Crystal; Symmetry; Case; Theory; Volume per atom [Å³/atom]; experiment
HfSrP2; #166; P = 0.5 GPa; LDA; 21.2; -
W3NbSe8; #187; -; PBE+D3(BJ); 20.1; -
Al4TeSeP2; #42; -; PET-OMat-S (machine-learned potential); 22.2; -
Pd3PtTi4Si8; #6; -; PET-MAD-S 1.6 (machine-learned potential); 14.6; -
Fe7IrMnNi5; P4mm; -; MACE-MPA-0 (machine-learned potential); 11.7; -
Ca4GeBr4; P-43m; -; SCAN; 35.3; -
rock-salt AgBr; #225; -; PBEsol; 22.8; volume 24.04 Å³/atom (diffraction)
PbZnSiS4; R3m; -; LDA; 21.5; -
AlBi2ScO6; #146; under biaxial strain of +2% in the (0001) plane; SCAN; 12.7; -
MoSSe; #164; -; rev-vdW-DF2; 19.6; -
FeSr2I6; #225; -; PBE; 36.2; -
AlInZn3O6; #160; -; PET-MAD-S 1.6 (machine-learned potential); 11.9; -
ordered Zr0.25Ti0.75O2; #115; P = 16 GPa; GFN1-xTB (tight binding); 9.8; -
Sn2TaS4Se2; #156; -; PBE+D3(BJ); 22.1; -
Sn3TiBa4O12; #229; -; PBE; 14.3; -
Sn2CuAg5; #6; +1% axial strain in the [100] direction; PBEsol; 17.5; -
NbHfC2; #166; -; PBEsol; 11.5; -
BiSnMn; #69; under biaxial strain of -1.5% in the (010) plane; MACE-MPA-0 (machine-learned potential); 21.8; -
alpha-Zr; -; -; r2SCAN; 23.5; volume 23.28 Å³/atom (diffraction)
NaCsClI; P4/mmm; -; LDA+U; 40.2; -
Zn3Cd3S5Se; #156; +3% axial strain in the [11-20] direction; PET-OMat-S (machine-learned potential); 23.9; -
ZrHf2GeO8; #65; -; PBEsol; 11.7; -
MgZn3Cd2O6; Cm; +2% biaxial strain in the (100) plane; SevenNet-l3i5 (machine-learned potential); 14.0; -
NiCo3B2; #42; +1.5% axial strain in the [010] direction; PBE; 8.7; -
Cd3SeTe2; #44; under biaxial strain of -1.5% in the (010) plane; PET-MAD-S 1.6 (machine-learned potential); 32.5; -
NbTa2HfC4; #8; under biaxial strain of -2.25% in the (001) plane; r2SCAN; 11.1; -
Nb2O5; #10; -; PBE; 14.0; Nb2O5 (C2/c): volume 11.91 Å³/atom (diffraction)
ZrNiGe2Si2; C2; -; PET-OMat-S (machine-learned potential); 15.9; -
BaSrTi2O6; R3m; -; MACE-MPA-0+D3(BJ) (machine-learned potential); 12.6; -
Cu; -; P = 6 GPa; BLYP; 11.9; Cu (Fm-3m) at ambient pressure: volume 11.81 Å³/atom (diffraction)
Ga2InAs3; #119; under biaxial strain of +1.2% in the (001) plane; PBE+D3(BJ); 25.4; -
ordered Sc0.5Al0.5N; #156; P = 3 GPa; PET-OMat-S (machine-learned potential); 12.4; -